{"formula": "beta-gallium sesquioxide", "sg": "C2/m", "xc": "GLLB-SC", "computed band gap in GLLB-SC [eV]": 4.63, "measured": "band gap = 4.6 eV (beta, monoclinic, powder, 300 K, diffuse reflectance)"}